Simulation summary

Calculations on Mo substituting for Ga in hexagonal InGaO3 (P63/mmc) (1 in 6) with PBEsol+DMFT yield a maximum long-time d-shell magnetic moment in the paramagnetic phase of 2.676 μB and a largest instantaneous d-electron local moment of 2.852 μB.
When Ca3SnO (Pm-3m) is measured, the volume is 22.59 Å³/atom (diffraction). With AM05, we obtain for cubic antiperovskite Ca3SnO an average volume per atom of 22 Å^3/atom.
Calculations on S on the O site (SO) (next to 2 Cu) in LuCuO3 (Pnma, No. 62) (1 in 24) with mBEEF yield a theoretical largest energy gap near the Fermi level of 0.457 eV and a theoretical HOMO-LUMO energy gap ΔE_HL of 0.457 eV.
With HSE06, we obtain for Pt substituting for Ni (12-fold site) in CeNi9Si2 (I41/amd) (1 in 18) a near-Fermi-level density of states (DOS, window half-width ≈ 0.4 eV) of 0.471 states/eV per atom.